Simulation summary

r²SCAN gives B2 IrAl [Pm-3m] a lattice parameter along the a axis of 2.995 angstrom. Experimentally, it has a = 2.987 Å.
GGA-PBEsol gives PrAu2Al2 [P4/nmm] a lattice parameter along the a axis of 4.370 angstrom, a c lattice constant of 10.38 angstrom, a crystal density of 9.867 g cm⁻³, an average nearest-neighbor distance of 2.685 angstrom and a minimum nearest-neighbour distance of 2.479 angstrom.
rev-vdW-DF2 predicts that W-site Bi (site 1 of 3) in ordered W0.75Mo0.25S0.25Se1.75 [P3m1] (11.1% Bi doping) has a lattice parameter along the a axis of 3.358 angstrom, a c lattice constant of 25.76 angstrom, a mean distance between the dopant and its 6 nearest neighbours of 2.784 angstrom and a lattice volume change on a per-atom basis of 3.594 %.
GGA-PBE predicts that Zr-site Bi in HfZrCN [R3m] (14.3% Bi doping) has a lattice parameter along the a axis of 3.297 angstrom, a c lattice constant of 16.19 angstrom, a mean distance between the dopant and its 6 nearest neighbours of 2.466 angstrom and a lattice volume change on a per-atom basis of 2.547 %.
GGA-PBE gives O-site N (site 3 of 5) in In2PO5 [P-1] (substituted fraction x = 1/20) a lattice parameter along the a axis of 5.327 angstrom, a cell parameter along the b axis of 6.547 angstrom, a c lattice constant of 6.899 angstrom, an average distance from the impurity site to its closest neighbour of 1.607 angstrom and a lattice volume change on a per-atom basis of -0.011 %.
GGA-PBE predicts that In3Al3As2Sb4 [Cm] has a lattice parameter along the a axis of 19.28 angstrom, a cell parameter along the b axis of 4.440 angstrom, a c lattice constant of 8.909 angstrom, a crystal density of 4.763 g cm⁻³, an average nearest-neighbor distance of 2.662 angstrom and a conventional unit-cell parameter β of 103.8 °.
GGA-PBEsol predicts that Cl substituting for O (6-fold site) in Sr2HfRuO6 [I4/m] (8.33% Cl) (remark: doubtful: the cells may differ in a second way, such as a distortion that only some of them made, so their differences needn't come from the stated change) has a lattice parameter along the a axis of 5.674 angstrom, a c lattice constant of 8.298 angstrom and a lattice volume change on a per-atom basis of 5.363 %.
rev-vdW-DF2 gives Br substituting for Se (next to 2 Pt and 1 Se) in PtPdSe2S2 [P-1] (12.5% Br) a lattice parameter along the a axis of 5.569 angstrom, a cell parameter along the b axis of 5.705 angstrom, a c lattice constant of 8.042 angstrom, a mean distance between the dopant and its 3 nearest neighbours of 2.688 angstrom and a lattice volume change on a per-atom basis of 0.509 %.
PBE+D3(BJ) gives S-site Bi in ordered MoS0.5Se0.5Te [P3m1] (substituted fraction x = 1/4) a lattice parameter along the a axis of 3.376 angstrom, a c lattice constant of 13.08 angstrom, a mean distance between the dopant and its 3 nearest neighbours of 2.807 angstrom and a lattice volume change on a per-atom basis of 2.585 %.
GGA-PBEsol gives Ta2Mo2C3 [Cm] a lattice parameter along the a axis of 5.332 angstrom, a cell parameter along the b axis of 3.084 angstrom, a c lattice constant of 10.03 angstrom, a crystal density of 12.07 g cm⁻³, an average nearest-neighbor distance of 2.135 angstrom and an average nearest-neighbor distance around Mo (CN = 3) of 2.116 angstrom.
GGA-PBEsol predicts that TaMoN2 [P3m1] has a lattice parameter along the a axis of 2.873 angstrom and a c lattice constant of 11.46 angstrom.
rev-vdW-DF2 gives FePS3 [C2/m] a lattice parameter along the a axis of 5.832 angstrom, a cell parameter along the b axis of 10.15 angstrom, a c lattice constant of 6.566 angstrom, a crystal density of 3.271 g cm⁻³, an average nearest-neighbor distance of 2.130 angstrom and a conventional unit-cell parameter β of 107.1 °. Experiment gives it a = 5.947, b = 10.3, c = 6.722 Å (monoclinic C2/m layered, diffraction, on the paper's own axes) and a density of 3.1 g/cm³ (X-ray density, X-ray diffraction).
GGA-PBEsol gives Sn-site Ga (site 1 of 2) in ordered Mg0.5Cd0.5SnO3 [R3] (substituted fraction x = 1/8) a lattice parameter along the a axis of 5.368 angstrom, a c lattice constant of 14.38 angstrom, a mean distance between the dopant and its 6 nearest neighbours of 2.031 angstrom and a lattice volume change on a per-atom basis of -1.398 %.
GGA-PBEsol predicts that Ni-site Co in rammelsbergite (NiAs2) (substituted fraction x = 1/8) has a lattice parameter along the a axis of 4.742 angstrom, a cell parameter along the b axis of 5.754 angstrom, a c lattice constant of 3.495 angstrom, a mean distance between the dopant and its 6 nearest neighbours of 2.321 angstrom and a lattice volume change on a per-atom basis of -0.578 %.
r²SCAN gives C-site B in Zr2AlC MAX phase (25% B doping) a lattice parameter along the a axis of 3.340 angstrom, a c lattice constant of 14.65 angstrom, a mean distance between the dopant and its 6 nearest neighbours of 2.349 angstrom and a lattice volume change on a per-atom basis of 1.772 %.
r²SCAN predicts that Nb-site Ta (next to 2 C and 4 N) in Ti3Nb2CN4 [Cm] (substituted fraction x = 1/6) has a lattice parameter along the a axis of 10.15 angstrom, a cell parameter along the b axis of 3.059 angstrom, a c lattice constant of 7.513 angstrom, a mean distance between the dopant and its 6 nearest neighbours of 2.175 angstrom and a lattice volume change on a per-atom basis of -0.101 %.
GGA-PBE gives ordered Zr0.5Ti0.5Si [Pmn21] a lattice parameter along the a axis of 3.728 angstrom, a cell parameter along the b axis of 6.771 angstrom and a c lattice constant of 5.183 angstrom.
PBE+D3(BJ) predicts that Zn-site Al in ZnSiN2 [R3m] (+0.8% biaxial strain in the (0001) plane (indexed on the ordered cell), 1 in 7) has a lattice parameter along the a axis of 3.084 angstrom, a c lattice constant of 15.37 angstrom, a mean distance between the dopant and its 4 nearest neighbours of 1.868 angstrom and a lattice volume change on a per-atom basis of -0.858 %.
LDA predicts that S-site As in ordered PbS0.25Se0.25Te0.5 [R3m] (substituted fraction x = 1/4) has a lattice parameter along the a axis of 4.340 angstrom, a c lattice constant of 42.98 angstrom, a mean distance between the dopant and its 6 nearest neighbours of 2.948 angstrom and a lattice volume change on a per-atom basis of -0.299 %.
r2SCAN+D3(BJ) gives HfSn3S8 [Cm] a lattice parameter along the a axis of 24.61 angstrom, a cell parameter along the b axis of 3.649 angstrom and a c lattice constant of 6.355 angstrom.
GGA-PBEsol predicts that Fe3Al2Si3 [P-1] has a lattice parameter along the a axis of 4.563 angstrom, a cell parameter along the b axis of 6.267 angstrom and a c lattice constant of 7.389 angstrom. In experiments on it, a = 4.651, b = 6.326, c = 7.499 Å (X-ray diffraction, on the paper's own axes).
GGA-PBEsol gives ordered Sn0.5Si0.5O2 [Cmmm] (+0.8% (001) epitaxial strain, {001} in tetragonal indexing) a lattice parameter along the a axis of 6.329 angstrom, a cell parameter along the b axis of 6.487 angstrom and a c lattice constant of 2.940 angstrom.
GGA-PBE gives Li2Mg4PtNi [R-3m] a lattice parameter along the a axis of 4.520 angstrom and a c lattice constant of 22.12 angstrom.
r2SCAN+D3(BJ) predicts that ZrPtSe3Te [P3m1] has a lattice parameter along the a axis of 3.819 angstrom and a c lattice constant of 11.77 angstrom.